Boltzmann equation in PET-MAD, on a structure that the potential relaxed and DFT didn't predicts that ZnGeP2 [I-42d] (temperature: 300) has a proportion of lattice thermal conductivity due to interband phonon tunnelling at 300 K (Boltzmann transport, machine-learned interatomic potential) of 1.00 %, a MLIP-BTE ratio of four-phonon to total scattering for heat-conducting modes at T = 300 K of 10.0 %, a phonon mean free path at 50% cumulative lattice thermal conductivity at 300 K (BTE, machine-learning potential) of 410.7 nm, an a-axis lattice thermal conductivity at 300 K (BTE, machine-learned potential) of 39.96 W m-1 K-1, a lattice thermal conductivity along the b axis at 300 K from the Boltzmann transport equation with a machine-learning potential of 39.96 W m-1 K-1 and a κL,c(300 K) from MLIP + phonon BTE of 39.29 W m-1 K-1. Measurements on ZnGeP2 (I-42d) find a thermal conductivity of 35 W/(m K) (in the basal plane, 300 K) and a thermal conductivity of 36 W/(m K) (chalcopyrite, single crystal, along c).
DFT-r2SCAN predicts that NaB12 [#121] has a B0 of 197 GPa.
r2SCAN+rVV10 gives the TaAu2 (103) surface [#139] (remark: perhaps lowered by a distortion) a specific surface energy of 1.61 J/m².
DFT-r2SCAN gives V2CrGa [#216] a ρ of 6.65 g/cc, an E_compound − E_competing phases of 77 meV atom⁻¹, an E_coh per atom of 4.05 eV per atom and a density of states at the Fermi level of 0.60 per eV per atom.
DD-r2SCANH predicts that lithium oxide [#62] has an excess of the smallest direct bandgap over the fundamental bandgap at the DD-r2SCANH level of 0.00 eV.
DFT-r2SCAN predicts that polonium dioxide [#194] has an average volume per atom of 32.1 Å³ per atom. Experimentally, PoO2 (Fm-3m) has a volume of 15.33 Å³/atom (diffraction).
G0W0 from r2SCAN (with r2SCAN's spin-orbit coupling added) gives WMoN4 [#187] a smallest direct bandgap in single-shot GW (G₀W₀) with spin–orbit effects of 1.32 eV and a smallest vertical gap minus band gap by single-shot GW including spin-orbit effects of 0.00 eV.
DFT-r2SCAN predicts that the (20-21) surface of TiP-type HfAs [P63/mmc] has a specific surface energy of 1.30 J/m².
phonons alone in r2SCAN, at 300 K gives LiDy2Rh [#225] a mean free path of conduction electrons at 300 K with the r2SCAN meta-GGA of 8.3 nm.
r2SCAN+rVV10 gives AgTe3 [#166] a net magnetic moment μ of 0.00 μB per atom.
phonons alone in r2SCAN, at 300 K predicts that SrZnAl3 [I4mm] (spin-orbit: if heavy) has an intrinsic (phonon-limited) resistivity ρe-ph at T = 300 K (r²SCAN plus SOC correction, if any) of 13.42 μΩ·cm and an electron MFP at 300 K (r²SCAN, incl. SOC correction if any) of 17.0 nm.
r2SCAN+rVV10 predicts that the SnGeSe2 (010) surface [#31] has a specific surface energy of 0.27 J/m².
r2SCAN+rVV10 gives SnGe2Te3 [#8] a phononic thermal conductivity κph parallel to the crystallographic a axis at 300 K from the BTE at the r2SCAN level of 1.47 W m-1 K-1, a lattice thermal cond. κ_latt ∥ b (T = 300 K, r2SCAN, Boltzmann eq.) of 2.49 W m-1 K-1, a lattice thermal conductivity along the c axis at 300 K (BTE, r2SCAN) of 2.29 W m-1 K-1, a thermal-conductivity-weighted median phonon mean free path at 300 K from r2SCAN BTE calculations of 12.8 nm, an isotopically pure average lattice thermal conductivity at 300 K (r2SCAN, BTE) of 2.12 W m-1 K-1 and a four-phonon contribution to the total scattering rate of heat-carrying phonons at 300 K (BTE, r2SCAN) of 14.0 %.
phonons alone in r2SCAN, at 300 K gives YNi2Cu2Zn [#65] a mean free path of conduction electrons at 300 K with the r2SCAN meta-GGA of 10.1 nm.
r2SCAN+rVV10 gives the (201) surface of RhPS [P213] (remark: may be polar) a specific surface energy of 2.03 J/m².
Boltzmann equation in PET-OMat, on a structure that the potential relaxed and DFT didn't gives Mg3VO4 [#221] (temperature: 300) (remark: without scattering by spins) an orientationally averaged κph at T = 300 K from the BTE with MLIP force constants of 26.89 W m-1 K-1, a maximum directional lattice thermal conductivity κ_lat at T = 300 K (BTE with MLIP force constants) of 26.89 W m-1 K-1, a lowest directional lattice thermal conductivity at 300 K from the Boltzmann transport equation with a machine-learning interatomic potential of 26.89 W m-1 K-1, a κph anisotropy ratio (max/min, 300 K, MLFF + BTE) of 1.00, an average isotopically pure lattice thermal conductivity at 300 K (BTE, machine-learning potential) of 27.87 W m-1 K-1 and an a-axis lattice thermal conductivity at 300 K (BTE, machine-learned potential) of 26.89 W m-1 K-1.
DFT-r2SCAN predicts that the LiPtAl2 (221) surface [#225] has a vacuum work function of 3.78 eV.
r2SCAN+D4 predicts that AlGeS [R-3m] has a ρ of 3.29 g/cc and an E_compound − E_competing phases of 66 meV atom⁻¹.
r2SCAN+rVV10 predicts that thorium monotelluride [#225] has a ΔEf of -1.18 eV per atom.
DFT-r2SCAN gives Rb2Zn3Te4 [#72] an average volume per atom of 33.5 Å³ per atom.
DFT-r2SCAN predicts that YTiRuO6 [#1] has a ρ of 4.90 g/cc, an E_compound − E_competing phases of 28 meV atom⁻¹ and an E_coh per atom of 6.19 eV per atom.
r2SCAN+rVV10 gives La4BiSe3 [#221] a modulus of elasticity in shear of 35 GPa and an elastic modulus (E) of 90 GPa.
DFT-PBEsol predicts that La4Sb3 [#139] has a net magnetic moment μ of 0.00 μB per atom.
Boltzmann equation in r2SCAN predicts that LiLu2AgMg8S12 [P1] has a ratio of maximum to minimum directional lattice thermal conductivity at 300 K from the Boltzmann transport equation with the r2SCAN functional of 1.11, a lowest principal lattice thermal conductivity at 300 K from the phonon Boltzmann equation with r2SCAN force constants of 1.31 W m-1 K-1, a r2SCAN average phonon linewidth-to-frequency ratio at 300 K of 3.8 % and an average lattice thermal conductivity at 300 K (r2SCAN) of 1.38 W m-1 K-1.
r2SCAN+rVV10 gives Ni9In7Se4 [#166] an average volume per atom of 16.6 Å³ per atom.
DFT-r2SCAN predicts that the (112) surface of NdPdSb2 [P4/nmm] has a vacuum work function of 4.19 eV.
DFT-r2SCAN predicts that the NiAl2 (111) surface [#225] (non-spin-polarized) has a vacuum work function of 4.17 eV.
Meep, on r2SCAN predicts that BaRh2Ir2Si4 [#12] (gap: HSE06) has a mask-induced best-focus difference between two pitches of 6.0 nm and an image contrast of the mask's dense lines of 98.1 %.
DFT-r2SCAN predicts that YMg2 [#139] has a ΔEf of -0.06 eV per atom. Experimentally, YMg2 (P63/mmc) has a formation enthalpy of -36.01 kJ/mol (calorimetry).
DFT-PBEsol gives the Ti2VMo2C4 (10-14) surface [#164] a vacuum work function of 4.06 eV.
r2SCAN+U gives Ra2SrMoO6 [C2/m] a ΔEf of -2.79 eV per atom.
strained cells' levels (r2SCAN, without spin-orbit coupling) predicts that Cu2MoO4 [#13] (temperature: 900, bands: hse06, carriers: holes, doping: 19) has a DP constant for holes of 1.8 eV.